DFT results

BaMn₂SnO₆ (P4/mmm) (under 3 GPa) was studied in SevenNet-l3i5 (machine-learned potential), where its mean atomic volume equals 12 A^3/atom.
CoPtNi₄Cu₂ (P3m1) was studied in PBE, where its calculated energy band gap equals 0.0 eV.
Mo was studied in PBEsol, where its mean atomic volume equals 15 A^3/atom. Experimentally, it has a volume of 15.58 Å³/atom (diffraction).
PbGe₃ (P-4m2) (in the SnGe₃ lattice) was studied in LDA (remark: doubtful), where its average DOS within approximately ±0.2 eV of the Fermi level equals 0.107 states/eV per atom.
Within rev-vdW-DF2, WMo3Se8 (Pmm2) (+2.25% uniaxial strain along [100], other dimensions held) is found to have a mean distance to the closest neighbouring atom of 2.539 angstrom, a minimum first-shell distance around Mo of 2.538 angstrom and a d_max from Mo to its first coordination shell of 2.554 angstrom.
PtAl₇ (Pmmm) was studied in EAM (force field), where its frequency of the lowest Γ-point optical mode (negative values denote imaginary frequencies) equals 62.30 cm⁻¹.
Within r2SCAN+D3(BJ), H₂TeO₄ (P2₁2₁2₁) (under biaxial strain of -2.25% in the (001) plane) is found to have a mean atomic volume of 11 A^3/atom.
Within SevenNet-0 (machine-learned potential), a sheet of WMoTe4 (remark: without LO-TO splitting) is found to have an ω_max(Γ) of 221 cm⁻¹.
Within GFN1-xTB (tight binding), WTi₃CN₃ (P3m1) (uniaxially strained by +1.5% along [11-20], zero transverse strain) is found to have a strain energy per atom of 3.318 meV/atom and a uniaxial stress (tension positive) of 6.522 GPa.
Within PET-OMat-S (machine-learned potential), Pd₄GeSi₃ (Cmc2₁) is found to have a mean atomic volume of 15 A^3/atom.
VSnS₄ (Cmmm) was studied in rSCAN (remark: doubtful: it includes the strain energy of another functional's geometry), where its formation energy equals -0.6 eV atom⁻¹.
Within r2SCAN, NaCrRhO4 (Imma) is found to have a magnetic moment per atom of 0.0 Bohr magnetons per atom.
Within PET-OMat-S (machine-learned potential), Ti₂Ag (I4/mmm) (uniaxially strained by +3% along [110], zero transverse strain) is found to have a strain energy per atom of 6.330 meV/atom and a uniaxial stress (tension positive) of 3.353 GPa.
Within PET-OMAD-S+D3(BJ) (machine-learned potential), LaGaSc₂O₆ (R3) (under biaxial strain of -2.4% in the (10-10) plane) is found to have a strain energy per atom of 9.110 meV/atom and an average of the two in-plane principal stresses (tension taken as positive) of -4.723 GPa.
Within PET-MAD-S 1.6 (machine-learned potential), hexagonal ZnSe is found to have a single-crystal elastic constant C44 of 23.91 GPa, a Poisson's ratio from the Hill-averaged bulk and shear moduli of 0.296, a longitudinal sound velocity v_l (polycrystalline) of 4.327 km s⁻¹, a speed of sound (shear waves, polycrystal) of 2.328 km s⁻¹ and a θ_D from the mean sound velocity of 272.9 K. Experimentally, ZnSe (F-43m) has a Poisson's ratio of 0.28 (polycrystal, CVD), a longitudinal speed of sound of 4.37 km/s, a transverse speed of sound of 2.46 km/s and a Debye temperature of 276 K.
CuHV₂O₆ (R3) was studied in PET-MAD-S 1.6 (machine-learned potential) (remark: without LO-TO splitting), where its ω_max(Γ) equals 1253 cm⁻¹.